Simulation summary

crystal; space group; case; functional; calculated largest eigenvalue gap in the neighborhood of the Fermi level [eV]; calculated HOMO-LUMO gap [eV]; measured
lithia; R3̄m, #166; nitrogen on the oxygen site, +2% equibiaxial strain parallel to (111), N doping level 25%; r2SCAN meta-GGA; 4.025; 0.000; undoped Li2O (Fm-3m): band gap = 8.0 eV
TiSi2O6; C2; Er substituting for Ti, 1 in 4; r2SCAN+D3(BJ)-ATM; 2.562; 0.257; -
Cd8 Hg1 S2 Se10 Zn3; P1, #1; -; PBEsol0; 2.041; 2.041; -
Al3 As4 Ga3 P2; Cm, #8; mercury on the aluminum site (next to 4 As), 16.7% Hg-doped; r2SCAN+D3(BJ); 0.945; 0.000; -
BaPt2S3; P41212; Ca substituting for Ba, 1 in 4; HSE06@PBE; 2.039; 2.039; -
Al2O3; R3m; Cd substituting for Al (5-fold site), 1 in 14; mBJ; 4.773; 0.424; undoped Al2O3 (phase not stated): band gap = 8.7 eV (approximate value)
In1 N5 Sc2 Y2; R3m, #160; neutral antisite yttrium on the scandium sublattice (site 1 of 2), 30-atom simulation cell; DFT (PBEsol); 0.534; 0.534; -
SnSi3O8; C2; -; PBE0@PBE; 6.072; 6.072; -
CaCl2; Fm-3m; neutral O interstitial, 24-atom cell; BLYP; 4.200; 4.200; undoped CaCl2 (Pnnm): band gap = 10.5 eV (single crystal, XPS and quantum yield)
beta-NaFeO2-type magnesium silicon nitride; -; -; r2SCANh; 5.348; 5.348; band gap = 5.6 eV (X-ray emission and absorption)
hafnium diselenide; P3̄m1, #164; scandium on the hafnium site, biaxial ε∥ = -1.5% on (0001), doping level 1/9; rev-vdW-DF2; 0.254; 0.000; undoped HfSe2 (P-3m1): band gap = 1.31 eV (20 K, transmittance and thermoreflectance)
Cd3 S3 Se1 Zn1; Ima2, #46; -; r2SCAN meta-GGA; 1.433; 1.433; -